Calculated properties

SCAN gives Co2Pt2SiGe [P3m1] (remark: doubtful: it includes the strain energy of another functional's geometry) a formation energy per atom of -0.4 eV/atom.

DFT (r2SCAN) gives ZrCoAs [F-43m] (remark: doubtful) an average electron effective mass of 2.25 m₀.

DFT (PBE) gives a 2D sheet of In5GaS6 (on the lattice of In5GaSe6) (remark: doubtful) an ionization energy of 6.2 eV.

DFT (PBEsol) gives Cs2Cd2Br3F3 [R-3m] a directionally averaged hole effective mass (harmonic mean) of 0.481 m₀, an arithmetic mean of the Voigt and Reuss shear moduli of 19.58 GPa, a Young's modulus E in the Hill approximation of 50.61 GPa, an elastic stiffness constant C11 of 72.05 GPa and an elastic stiffness constant C12 of 28.77 GPa.

DFT (PBE) gives Hf3Ti5N8 [Pmmm] (+1.6% uniaxial strain along [100]) a unit cell dimension a of 4.449 angstrom, a lattice parameter b of 4.377 angstrom, a unit-cell edge length c of 8.744 angstrom, a density ρ of 8.649 g/cm^3, an average distance from each atom to its closest neighbor of 2.152 angstrom and a shortest Hf nearest-neighbour distance of 2.151 angstrom.

DFT (PBE) gives W [Im-3m] an elastic stiffness constant C44 of 144.0 GPa, a Poisson's ratio from the Hill-averaged bulk and shear moduli of 0.291, a longitudinal sound speed in the polycrystalline material of 5.163 km s⁻¹, a transverse acoustic velocity vT in polycrystalline form of 2.801 km s⁻¹ and a Debye characteristic temperature from elastic data of 368.2 K. In experiments on W (Im-3m), the C44 is 157 GPa (bcc, single crystal), the Poisson's ratio is 0.28 (wire), the longitudinal speed of sound is 5.17 km/s, the transverse speed of sound is 2.86 km/s (298 K) and the Debye temperature is 315 K (average value).

DFT (r2SCAN) gives CoNi [R-3m] an electronic density of states near the Fermi level (within about 0.2 eV) of 1.009 states/eV per atom, an average vF of 3.776 10⁵ m/s, a spin polarisation near the Fermi level of -73.69 % and a maximum site-projected spin moment of 1.862 μB. When CoNi (alloy, Fm-3m) is measured, the ordered moment is 1.8 μB (for Co, neutron diffuse scattering).

GFN1-xTB (tight binding) gives SnSi4Ge5 [Cm] (+3.6% biaxial strain in the (010) plane, other dimensions held) a strain energy of 29.93 meV/atom and an average in-plane normal stress (+ tensile, − compressive) of 4.986 GPa.

optB88-vdW predicts that CdI2-type PtSe2 (remark: doubtful: it relaxed to a cell whose proportions differ from the given one's by over 8%) has a volume of 22 Å3/atom. Measurements on it find a volume of 20.18 Å³/atom (diffraction).

DFT (PBEsol) predicts that TiNbCrN3 [P-3m1] (P-3m1 order with 33% unlike pairs) has an electronic density of states near the Fermi level (within about 0.4 eV) of 0.462 states/eV per atom, a spin polarisation near the Fermi level of -1.82 %, a maximum site-projected spin moment of 2.051 μB and a ΔE relative to the P3m1 configuration of 1.807 meV/atom.

DFT (PBE) predicts that HfZr2O6 [C2] (remark: doubtful) has a directionally averaged hole effective mass (harmonic mean) of 2.160 m₀.

PET-OMat-S+D3(BJ) (machine-learned potential) predicts that HfCl4 [P2/c] (+1.5% biaxial strain in the (001) plane, other dimensions held) has a strain energy of 0.850 meV/atom and an average in-plane normal stress (+ tensile, − compressive) of 0.302 GPa.

DFT (r2SCAN) predicts that 3R-CuInO2 (+2.25% biaxial strain in the (11-20) plane) has a volume of 14 Å3/atom. Measurements on unstrained CuInO2 (R-3m) find a volume of 13.60 Å³/atom (diffraction).

PET-OMat-S (machine-learned potential) predicts that Co3Cu [P-6m2] has an arithmetic mean of the Voigt and Reuss shear moduli of 76.17 GPa, a Young's modulus E in the Hill approximation of 199.1 GPa, an elastic stiffness constant C11 of 294.4 GPa, an elastic stiffness constant C12 of 138.8 GPa, an elastic stiffness constant C13 of 91.90 GPa and an elastic stiffness constant C33 of 312.9 GPa.

DFT (PBE) predicts that K2ClBr [P4/mmm] (at 3 GPa) has a lowest zone-center optical phonon frequency (negative if imaginary) of 41.78 cm⁻¹, an average electronic part of the relative permittivity of 2.559, an orientationally averaged refractive index in the long-wavelength limit of 1.600 and a birefringence (ne − no) of -0.003.

DFT (PBE) gives ZnLa2TiO6 [R-3] a formation energy per atom of -3.0 eV/atom.

DFT (r2SCAN) gives InGa2BSb4 [P3m1] a density ρ of 5.656 g/cm^3, an average distance from each atom to its closest neighbor of 2.545 angstrom, a unit cell dimension a of 4.238 angstrom, a unit-cell edge length c of 14.20 angstrom and an average distance from the Sb site to its first coordination shell of 2.597 angstrom.

DFT (PBEsol) predicts that MgNiH2 [P4/mmm] (+1% biaxial strain in the (001) plane) has a unit cell dimension a of 3.285 angstrom, a unit-cell edge length c of 3.124 angstrom, a density ρ of 4.189 g/cm^3, an average distance from each atom to its closest neighbor of 1.798 angstrom, a shortest Ni nearest-neighbour distance of 1.642 angstrom and a maximum first-shell Ni–neighbour separation r_max of 1.642 angstrom.

DFT (PBE) gives HgZn5S4Se2 [Cm] a formation energy per atom of -0.7 eV/atom.

CHGNet 0.3.0 (machine-learned potential) gives SnSi7 [Amm2] (-1% biaxial strain in the (001) plane) a lowest zone-center optical phonon frequency (negative if imaginary) of 49.18 cm⁻¹.

DFT (PBEsol) predicts that a 2D sheet of ZnGeI4 has an ionization energy of 5.6 eV.

DFT (LDA) predicts that schafarzikite-type NiSb2O4 (remark: not the ground state) has a total magnetic moment per atom of 0.3 μB per atom.

DFT (PBEsol) predicts that In2AlSb3 [Cc] has an average distance from the Sb site to its 4 nearest neighbors of 2.771 angstrom.

DFT (PBEsol) gives CdHgZnSe3 [Imm2] a formation energy per atom of -0.5 eV/atom.

GFN1-xTB (tight binding) predicts that B1 InN (-0.8% uniaxial strain along [001]) has a strain energy of 0.703 meV/atom and a σ (uniaxial, tension positive) of -2.251 GPa.

HSE06@PBE gives Al4SbPAs2 [Pm] (-1% biaxial strain in the (001) plane) a calculated band gap of 1.1 eV.

SevenNet-0 (machine-learned potential) predicts that MnFePtNi9 [P4mm] (remark: without LO-TO splitting) has an ω_max(Γ) of 272 cm⁻¹.

DFT (r2SCAN) gives MgZrTiO5 [Amm2] (+4.5% shear strain between [100] and [010]) (remark: doubtful) an average electron effective mass of 2.98 m₀.

DFT (PBE) gives K2ReCl3Br3 [R3m] a unit cell dimension a of 7.350 angstrom, a unit-cell edge length c of 17.81 angstrom, a density ρ of 3.651 g/cm^3, an average distance from each atom to its closest neighbor of 2.702 angstrom, a shortest Re nearest-neighbour distance of 2.373 angstrom and a maximum first-shell Re–neighbour separation r_max of 2.529 angstrom.

DFT (PBEsol) gives AgNbO2S [Ima2] an average electron effective mass of 1.57 m₀.

hybrid DFT (HSE06) gives Zr2N2O [Cc] a calculated direct gap Eg,dir of 3.183 eV.

r²SCAN+rVV10 predicts that SnSiPAs [R3m] has an average vF of 10.72 10⁵ m/s.